Simulation summary

- SnCuPdMg2Sb (space group R3m, rhombohedral): r2SCAN+rVV10 bulk modulus 83 GPa
- VCrMnO6 (space group P42nm, tetragonal): r2SCAN+U bulk modulus 237 GPa
- NiZr3O (space group Cmcm, orthorhombic): DFT-r2SCAN bulk modulus 162 GPa
- Bi2Ni2ScLa (space group P-4m2, tetragonal): DFT-r2SCAN bulk modulus 84 GPa
- LiGaTi2O6 (space group C2/m): DFT-PBEsol bulk modulus 123 GPa
- CeHfGeO6 (space group P312): DFT-r2SCAN bulk modulus 180 GPa
- Mn2TiO6 (space group P42/mnm): DFT-r2SCAN bulk modulus 246 GPa
- ScMg4O5 (space group R-3m, rhombohedral): DFT-r2SCAN bulk modulus 169 GPa
- alpha-MoB: DFT-r2SCAN bulk modulus 326 GPa [lab value: bulk modulus = 311 GPa (powder, angle-dispersive X-ray diffraction in a diamond anvil cell)]
- Ta4OsCs5OF29 (space group P1, triclinic): r2SCAN+rVV10 bulk modulus 20 GPa
- Be3MgSe4 (space group P-43m, cubic): DFT-r2SCAN bulk modulus 70 GPa
- ZnGe3Si4As2 (space group I-4m2): DFT-r2SCAN bulk modulus 81 GPa
- Sn2SbTe2 (space group R-3m, rhombohedral): r2SCAN+rVV10 bulk modulus 30 GPa
- Ti3Cu3O (space group Fd-3m): DFT-r2SCAN bulk modulus 167 GPa
- Co3CuO7 (space group P-1, triclinic): DFT-r2SCAN bulk modulus 223 GPa
- Cu2NdBS4 (space group P3121, trigonal): DFT-r2SCAN bulk modulus 93 GPa
- TaLuPbBaO6 (space group R3, rhombohedral): DFT-r2SCAN bulk modulus 112 GPa
- Nb2NaRbSe4 (space group P21/m, monoclinic): r2SCAN+rVV10 bulk modulus 62 GPa
- Pt3CaO6 (space group Cmmm, orthorhombic): DFT-r2SCAN bulk modulus 208 GPa
- ZnAg2SiTe4 (space group I-4, tetragonal): DFT-r2SCAN bulk modulus 47 GPa
- WPt2O4 (space group C2/c, monoclinic): DFT-r2SCAN bulk modulus 135 GPa
- TcMo9Ti2 (space group P-3m1, trigonal): DFT-r2SCAN bulk modulus 246 GPa
- BaSrHgGe (space group P4/nmm): DFT-r2SCAN bulk modulus 35 GPa
- LiLuIr2Sn2 (space group P63/mmc): DFT-PBEsol bulk modulus 132 GPa
- Sc4Ca3O8 (space group P4332, cubic): DFT-r2SCAN bulk modulus 140 GPa
- Mo3Hg8O13 (space group P-1, triclinic): r2SCAN+rVV10 bulk modulus 51 GPa
- Mo3CdSe4 (space group P-1, triclinic): DFT-r2SCAN bulk modulus 62 GPa
- IrRhS3 (space group R-3, rhombohedral): r2SCAN+rVV10 bulk modulus 171 GPa
- AsSe (space group P21/c, monoclinic): r2SCAN+rVV10 bulk modulus 18 GPa
- Ti3LiC2O2 (space group R-3m, rhombohedral): DFT-r2SCAN bulk modulus 184 GPa
- Al31Ir3Os5Fe8 (space group Pmm2, orthorhombic): DFT-r2SCAN bulk modulus 177 GPa
- Zn3Ag (space group P-6m2, hexagonal): DFT-r2SCAN bulk modulus 98 GPa